## Hf2S4Se2Zr, free-standing 2D crystal, +3.2% uniaxial strain along a shortest lattice vector
HSE06@PBE results
E_vac − E_CBM: 4.6 eV

## rhombohedral In2N5Sc2Y (space group R-3m, no. 166), -0.8% biaxial strain in the (0001) plane
PBEsol results
cell volume per atom: 12 Å³/atom

## tetragonal ordered Hf0.5Ti0.5O2 (space group I-4m2, no. 119), at 3 GPa
PET-OMAD-S (machine-learned potential) results
cell volume per atom: 12 Å³/atom

## tetragonal HoIn2Ni9 (space group P4/mbm, no. 127)
PBE results
heat of formation: -0.2 eV atom⁻¹

## NbWS2Se2 (space group P3m1)
LDA+SOC results
calculated band-gap energy: 0.0 eV

## La2ZnSiO6 (space group P4/mmm)
MACE-MPA-0+D3(BJ) (machine-learned potential) results
heat of formation: -3.0 eV atom⁻¹

## SiGe7 (space group P-43m), +1.6% biaxial strain in the (111) plane, other dimensions held
Tersoff (force field) results
remark: without LO-TO splitting
highest Γ-point phonon frequency: 400 cm^-1

## tetragonal AlLu2O6Sc (space group P4/mmm, no. 123)
PBE results
ρ_calc: 7.558 g/cm^3
average distance from each atom to its closest neighbor: 2.031 Å
lattice parameter a: 3.867 Å
length of lattice vector c: 7.607 Å
mean distance between the lutetium site and the 12 closest atoms: 2.720 Å

## orthorhombic Hf2NbO8Zr (space group Pmm2, no. 25)
PBEsol results
lattice parameter a: 3.562 Å
length of lattice vector b: 7.120 Å
length of lattice vector c: 5.102 Å
ρ_calc: 8.587 g/cm^3
average distance from each atom to its closest neighbor: 2.056 Å
d_min(Nb–first shell): 2.028 Å

## orthorhombic Fe5Mn3 (space group Cmm2, no. 35), at 6 GPa
PBEsol results
magnetization M: 1.6 μ_B/atom

## tetragonal CN3Nb2Zr2 (space group I4/mmm, no. 139), at 10 GPa
PET-OMat-S (machine-learned potential) results
cell volume per atom: 11 Å³/atom

## alpha-LiAlO2 (space group R-3m), +2.4% biaxial strain in the (0001) plane, other dimensions held
HSE06 results
calculated lowest direct band-gap energy E_dir: 7.730 eV

## LuFe2O4 (space group C2/m), -1% biaxial strain in the (001) plane
MACE-MPA-0 (machine-learned potential) results
cell volume per atom: 13 Å³/atom
observed: unstrained LuFe2O4 (R-3m): volume 12.34 Å³/atom (diffraction)

## Ta2GeSi3 (space group C2)
SevenNet-0 (machine-learned potential) results
cell volume per atom: 15 Å³/atom

## PdAu2In3 (space group R3m), at 4 GPa
r2SCAN results
electronic DOS in a window of about ±0.2 eV centered on the Fermi energy: 0.363 states/eV per atom

## hexagonal GdTlZn (space group P63/mmc, no. 194), +0.8% biaxial strain in the (0001) plane
PBEsol results
maximum atom-resolved spin moment: 6.891 μ_B
average in-plane normal stress (+ tensile, − compressive): 1.098 GPa

## SnGe2Se2Te (space group P3m1)
rev-vdW-DF2 results
calculated band-gap energy: 0.4 eV

## NaZn3B (space group P6/mmm), at 6 GPa
BLYP results
remark: doubtful
electronic DOS in a window of about ±0.2 eV centered on the Fermi energy: 0.258 states/eV per atom

## rhombohedral ordered LiTa0.5Nb0.5O3 (space group R-3, no. 148), -1% biaxial strain in the (0001) plane
SevenNet-l3i5 (machine-learned potential) results
cell volume per atom: 11 Å³/atom

## monoclinic BiNaP2Se6 (space group P21, no. 4), -1% biaxial strain in the (001) plane
revPBE+D3(BJ) results
remark: doubtful: the k-points may have missed a band edge, or a crossing of bands
calculated band-gap energy: 1.8 eV

## tetragonal ordered CdSe0.8Te0.2 (space group I-4m2, no. 119)
PBEsol results
orientationally averaged effective hole mass (harmonic average): 0.115 m₀
Voigt–Reuss–Hill shear modulus: 14.88 GPa
polycrystalline Young's modulus (Hill): 40.60 GPa
elastic stiffness c11: 75.38 GPa
elastic stiffness c12: 31.22 GPa

## SnGeRhVS6, sheet
PBEsol results
remark: doubtful
E_vac − E_CBM: 3.7 eV

## tetragonal CNV2 (space group P4/mmm, no. 123)
r2SCAN results
remark: without LO-TO splitting
highest Γ-point phonon frequency: 610 cm^-1

## β-Hf
PBEsol results
cell volume per atom: 21 Å³/atom
observed: Hf (P63/mmc): volume 22.38 Å³/atom (diffraction)

## hexagonal GeMn3Ni3P2 (space group P-6, no. 174)
PBE results
magnetization M: 0.9 μ_B/atom

## tetragonal ordered W0.5Mo0.5Co3 (space group P4/mmm, no. 123)
r2SCAN results
remark: doubtful: it includes the strain energy of another functional's geometry
heat of formation: 0.1 eV atom⁻¹

## orthorhombic AsGaIn2Sb2 (space group Imm2, no. 44)
MACE-MPA-0 (machine-learned potential) results
ΘD (elastic): 201.1 K

## rhombohedral Cl12Cs4GeHf (space group R-3m, no. 166)
r2SCAN results
calculated band-gap energy: 3.0 eV

## orthorhombic ordered Sn0.5Si0.5O2 (space group Cmmm, no. 65), -0.8% biaxial strain in the (100) plane
PBE results
εs: 13

## Sb2Te3, free-standing 2D crystal, -3% biaxial strain in its plane
PBE results
remark: without LO-TO splitting
highest Γ-point phonon frequency: 180 cm^-1

## hcp Co (space group P63/mmc), -4.5% biaxial strain in the (0001) plane
SevenNet-l3i5 (machine-learned potential) results
energy relative to the unstrained structure: 30.91 meV per atom
average in-plane normal stress (+ tensile, − compressive): -14.71 GPa

## B2 AlCo
SCAN results
cell volume per atom: 11 Å³/atom